DFT results

Formula; Symmetry; System; experimental value; Method; Average volume per atom [Å^3/atom]
Li4K4Te3Se; Pm, #6; -; -; PBEsol; 26.8
indium niobate (InNbO4); Pnc2, #30; -1.2% biaxial strain in the (001) plane; unstrained InNbO4 (P2/c): volume = 11.96 Å³/atom (diffraction); r2SCAN; 12.0
InGaBP3; P3m1; +1% biaxial strain in the (0001) plane; -; PBEsol; 19.0
Cu2LaMg; P63/mmc, #194; -; -; PET-OMAD-S (machine-learned potential); 20.0